Crystal & Space group & Case & Method & Remark & Result & observed \\
\hline
marcasite FeS2 & Pnnm & Cl substituting for S, under +2% of biaxial strain in the (001) plane, 1 in 16 & TPSS & - & total magnetic moment per cell 1.001 μB; maximum site-projected spin moment 0.247 μB & - \\
monoclinic ordered K2Se2.5S0.5 & Cm & - & DFT (PBEsol) & doubtful & relative permittivity εr (electronic contribution, averaged over directions) 6.914; orientationally averaged refractive index in the long-wavelength limit 2.629 & - \\
cubic Ni & Fm-3m & (111) facet, film thickness 17.8 Å & DFT-LDA & - & average nearest-neighbor distance ⟨dNN⟩ 2.413 angstrom; separation of the film's two opposite outermost atomic planes 15.77 angstrom; min. internuclear distance 2.402 angstrom & - \\
Bi2InSbTe6 & - & neutral missing Te atom (site 6 of 6) in a sheet, supercell size: 20 atoms, reference: pure elements & MACE-MPA-0 (machine-learned potential) & - & formation enthalpy 0.84 eV & - \\
L10 AuAg & P4/mmm & (101) surface, 7.2 Å film & PW91 & - & theoretical energy band gap 0.00 eV & - \\
orthorhombic ordered PdGe0.5Si0.5 & Pmc21 & - & r2SCAN meta-GGA & doubtful & density of electronic states g(E) within roughly 0.2 eV on either side of the Fermi level 0.237 states/eV per atom & - \\
columbite TiO2 & - & Ga atom occupying a Ti lattice site, with 25% gallium & DFT (PBE) & - & theoretical largest gap near EF 1.994 eV; theoretical gap between the highest occupied and lowest unoccupied levels 0.135 eV & TiO2 (Pbcn): band gap = 3.18 eV (powder, nanostructure, valence-loss EELS and UV-VIS diffuse reflectance) \\
Cs2SnBr2I4 & I4/mmm & - & vdW-DF2 & doubtful: it includes the strain energy of another functional's geometry & heat of formation -1.45 eV atom⁻¹ & - \\